Calculated properties

Q: What does PET-MAD-S 1.6 (machine-learned potential) give for trigonal C<sub>3</sub>GeSi<sub>3</sub>Sn (space group #156) (-2% uniaxial deformation along [0001])?
A: The mean atomic volume is 13.8 A^3/atom.

Task: estimate the PBEsol+D3 result for orthorhombic CTe<sub>2</sub> (carbon ditelluride) (space group #60).
Answer: mean atomic volume 29.6 A^3/atom

Q: What does GGA-PBEsol give for KBaI2Br (space group Pmmm) (at 1.5 GPa, started as Pmmm)?
A: The mean atomic volume is 44.9 A^3/atom.

Task: estimate the r²SCAN+rVV10 result for hexagonal CuNiPdSi<sub>3</sub>Y<sub>3</sub> (space group #174) ((0001) in-plane biaxial strain of -2.4%).
Answer: mean atomic volume 17.0 A^3/atom

Task: estimate the GGA-PBEsol result for Pd5Cu3 (space group C2/m).
Answer: mean atomic volume 13.7 A^3/atom

Task: estimate the rigid-ion Morse (force field) result for TiGeO4 (space group I-4) (remark: doubtful).
Answer: mean atomic volume 22.0 A^3/atom

Q: What does GGA-PBEsol give for tetragonal MnPd<sub>3</sub>Zn<sub>4</sub> (space group #123) ((001) in-plane biaxial strain of -2%)?
A: The mean atomic volume is 13.5 A^3/atom.

In experiments on C2N2S3 (Pnma), the volume is 20.20 Å³/atom (diffraction).
Task: estimate the optPBE-vdW result for C2N2S3 (space group Pnma).
Answer: mean atomic volume 20.0 A^3/atom

Task: estimate the rVV10 result for trigonal HfNbS<sub>2</sub>Te<sub>2</sub> (space group #156).
Answer: mean atomic volume 25.2 A^3/atom

Task: estimate the r²SCAN result for CdHgGe2P3As (space group P1).
Answer: mean atomic volume 23.1 A^3/atom

Q: What does GGA-PBEsol give for monoclinic BrINa (space group #8)?
A: The mean atomic volume is 33.6 A^3/atom.

Task: estimate the PET-OMat-S (machine-learned potential) result for rhombohedral CoRuSi<sub>4</sub> (space group #166) (under 15 GPa pressure).
Answer: mean atomic volume 13.0 A^3/atom